Calculated properties

formula; space group; case; method; result; experiment
TiPtSi; F-43m, cubic; biaxial ε∥ = +1%, (001) plane; r2SCAN; "energy relative to the unstrained cell 2.255 meV/atom; mean in-plane stress, positive in tension 2.266 GPa"; -
Mn2SiSe4; Cmmm, orthorhombic; -; optB86b-vdW; net moment 0.00 μB per atom; -
NiCu4; I4/m, tetragonal; cell parameters taken from PdCu4; PBEsol; density of states within about 0.2 eV of the Fermi level 0.465 states/eV per atom; -
rock salt zirconium carbide; -; -; PBEsol; density of states within about 0.4 eV of the Fermi level 0.159 states/eV per atom; -
CaAg3Ga2; Cmmm, orthorhombic; -; PET-MAD-S 1.6 (machine-learned potential); volume 19.4 Å³ per atom; -
manganese metasilicate; R-3, rhombohedral; biaxial ε∥ = +1.6%, (0001) plane; r2SCAN+rVV10; largest spin moment on one atom 4.503 μB; -
Sr3AlO; Pm-3m, cubic; -; PET-OMAD-S (machine-learned potential); bulk modulus 42 GPa; -
Li2ZnSiS4; I-42m, tetragonal; -; vdW-DF2; bulk modulus 45 GPa; -
Zr6Ga2Al; P-62m, hexagonal; -; SCAN; energy of formation -0.45 eV per atom; -
HfTiNS; R3m, rhombohedral; -; PBEsol; "lowest optical phonon at the zone centre (negative if imaginary) 184.9 cm⁻¹; resistivity from phonons at 300 K (in the basal plane) 29.95 μΩ cm; resistivity from phonons at 300 K (along c) 25.72 μΩ cm; electron-phonon coupling constant λ 0.695; electrons' mean free path at 300 K 3.480 nm"; -
KBaAs; P63/mmc, hexagonal; -; PBEsol; "elastic constant C13 12.34 GPa; elastic constant C33 50.10 GPa; elastic constant C44 21.71 GPa; Poisson's ratio (Hill average) 0.254; longitudinal speed of sound in a polycrystal 3.450 km/s; transverse speed of sound in a polycrystal 1.982 km/s"; -
IrO2; P42/mnm; -3.6% biaxial strain in the (110) plane; r2SCAN; "density of states within about 0.2 eV of the Fermi level 0.441 states/eV per atom; Drude plasma energy (mean over directions) 3.906 eV; resistivity times mean free path, ρλ (mean over directions) 12.19 10⁻¹⁶ Ω m²; energy relative to the unstrained cell 70.00 meV/atom; mean in-plane stress, positive in tension -31.41 GPa"; -
SrBiAsO6; P312, trigonal; -; BEEF-vdW; volume 15.0 Å³ per atom; -
K3In2Cl5; I4/mmm, tetragonal; -; PET-OMat-S (machine-learned potential); "elastic constant C44 5.25 GPa; Poisson's ratio (Hill average) 0.289; longitudinal speed of sound in a polycrystal 3.155 km/s; transverse speed of sound in a polycrystal 1.720 km/s; elastic Debye temperature 178.1 K"; -
LuPd2Sn; Fm-3m; -; PBEsol; "electron-phonon coupling constant λ 0.781; electrons' mean free path at 300 K 3.975 nm"; electron–phonon coupling constant = 0.58 (polycrystal, by McMillan's formula, inverted McMillan formula from Tc and the Debye temperature)
Al5N2PAs2; R3m, rhombohedral; 8 GPa; r2SCAN; lowest optical phonon at the zone centre (negative if imaginary) 52.62 cm⁻¹; -